Computed values

WC run on orthorhombic tridymite (SiO2) (space group C2221), -2% uniaxial strain along [100] finished: volume = 13.6 Å³/atom [expt.: unstrained SiO2 (C2221): volume 15.08 Å³/atom (diffraction)]
SOGGA run on NbCu₂Al (space group Fm3̄m) finished: formation energy = -0.07 eV/atom